Calculated properties

## NiPt [P2/m], +3% uniaxial strain along [001]
r²SCAN results
density of states within about 0.4 eV of the Fermi level: 0.954 states/eV per atom
spin polarisation near the Fermi level: -53.12 %
largest spin moment on one atom: 0.945 μB
measured: unstrained Ni0.5Pt0.5 (alloy, Fm-3m): ordered moment = 0.28 μB (for Ni, magnetic diffuse neutron scattering)

## NbSn4S6Se4 [P3m1], sheared by +1.2% between the [11-20] and [1-100] axes
HSE06+D3(BJ) results
density of states within about 0.4 eV of the Fermi level: 0.122 states/eV per atom
energy relative to the unstrained cell: 0.515 meV/atom
shear stress: 0.632 GPa

## MnPt9Au2 [P4/mmm], +1.5% biaxial strain parallel to (100)
optB88-vdW results
density of states within about 0.4 eV of the Fermi level: 0.959 states/eV per atom
spin polarisation near the Fermi level: 6.34 %
largest spin moment on one atom: 3.672 μB

## Cu4Zn2SiGeO4Te4 [Amm2]
GGA-PBEsol results
density of states within about 0.4 eV of the Fermi level: 0.232 states/eV per atom